Computed values

* CH7Ga3O (P-1): MS-B86bl (remark: doubtful) m_h* (harmonic average over directions) 0.929 m_e
* C2H10N2O5 (P21212), at 2 GPa: r2SCAN+D3(BJ) (remark: doubtful: two programs disagree under rVV10) m_h* (harmonic average over directions) 4.439 m_e
* C6H6In2F2O4 (P-1), at 1 GPa: DFT (LDA) (remark: doubtful) m_h* (harmonic average over directions) 3.172 m_e
* CsAlCl2Br2 (R3m): DFT-r2SCAN m_h* (harmonic average over directions) 1.081 m_e
* CCl3F3Sn (C2/m): r2SCAN+D3(BJ) (remark: doubtful) m_h* (harmonic average over directions) 3.382 m_e
* C4HN5 (P21/c), +2.4% biaxial strain in the (010) plane: r2SCAN+D3(BJ) (remark: doubtful) m_h* (harmonic average over directions) 6.689 m_e
* K3SeF (Pm-3m): WC m_h* (harmonic average over directions) 0.816 m_e
* CTe2 (Pnma): r2SCAN+rVV10 m_h* (harmonic average over directions) 0.755 m_e
* C2H6S2 (P212121): r2SCAN+D3(BJ) m_h* (harmonic average over directions) 3.664 m_e
* K3GaP2 (C2/c): DFT-r2SCAN (remark: doubtful) m_h* (harmonic average over directions) 2.136 m_e
* InGa2Al3As6 (P3m1), -0.8% uniaxial strain along [11-20]: DFT-PBEsol m_h* (harmonic average over directions) 0.199 m_e, E(ε) − E(0) 0.500 meV atom⁻¹, stress along the uniaxial loading direction (positive for tension) -0.813 GPa
* Ba2Ag2Te2Se (C2/m): vdW-DF-cx (remark: doubtful) m_h* (harmonic average over directions) 0.384 m_e
* Na3Sr3Sb2Bi (P-62m): rVV10+U+SOC m_h* (harmonic average over directions) 0.140 m_e
* CrGe2 (P6222): optB88-vdW+SOC (remark: doubtful: the gap is so narrow that the bands may be inverted) m_h* (harmonic average over directions) 1.192 m_e
* ordered Cd0.4Mg0.6S0.6Se0.4 (Imm2), -0.8% biaxial strain in the (010) plane: DFT-PBEsol m_h* (harmonic average over directions) 0.465 m_e, E(ε) − E(0) 0.889 meV atom⁻¹, average in-plane stress (tensile positive) -0.644 GPa
* C5H4I2OS2 (C2/c): DFT (LDA) m_h* (harmonic average over directions) 0.899 m_e
* C14H12N2Se4 (P-1), at 2 GPa: TASK m_h* (harmonic average over directions) 2.904 m_e
* Ba2CdN2 (I4/mmm), -0.5% uniaxial strain along [110]: DFT-PBEsol (remark: doubtful) m_h* (harmonic average over directions) 0.918 m_e
* B2Al5P7 (R3m): DFT-r2SCAN m_h* (harmonic average over directions) 0.381 m_e
* CaMg5As4 (P-3m1), +2% biaxial strain in the (0001) plane, other dimensions held: mBJ m_h* (harmonic average over directions) 0.300 m_e
* NaAu3ZrTe4 (P-42m), -1.2% biaxial strain in the (100) plane: mTASK m_h* (harmonic average over directions) 0.534 m_e
* K2SiS3 (C2/m): DFT-r2SCAN m_h* (harmonic average over directions) 2.095 m_e
* InGeS3 (C2/m), at 1.5 GPa: rev-vdW-DF2 (remark: doubtful) m_h* (harmonic average over directions) 0.653 m_e
* Lu2GeTe (I-42d): DFT-r2SCAN m_h* (harmonic average over directions) 0.620 m_e
* ordered SrCaMg0.5Cd0.5P2 (Cm), -1% uniaxial strain along [100]: DFT-r2SCAN m_h* (harmonic average over directions) 0.467 m_e, E(ε) − E(0) 0.561 meV atom⁻¹, stress along the uniaxial loading direction (positive for tension) -0.696 GPa
* ordered WSe1.25Te0.75 (Cm): r2SCAN+D3(BJ) m_h* (harmonic average over directions) 0.982 m_e
* ScPS4 (P-1): rev-vdW-DF2 m_h* (harmonic average over directions) 1.196 m_e
* Na2H4InO4Cl (P4/nmm): DFT-PBEsol (remark: doubtful) m_h* (harmonic average over directions) 5.872 m_e
* WS2 (P-6m2), at 1.5 GPa: rev-vdW-DF2 m_h* (harmonic average over directions) 0.851 m_e [measured: WS2 (single layer, P63/mmc): hole mass = 0.4 m_e (monolayer, film, 110 K, ARPES)]
* C2N2Te3 (Pnma): r2SCAN+D3(BJ) (remark: doubtful) m_h* (harmonic average over directions) 0.853 m_e
* Y3ScO6 (R3), -1.6% uniaxial strain along [0001]: DFT-PBEsol (remark: doubtful) m_h* (harmonic average over directions) 2.813 m_e
* NbIrPb (F-43m): WC (remark: doubtful) m_h* (harmonic average over directions) 0.689 m_e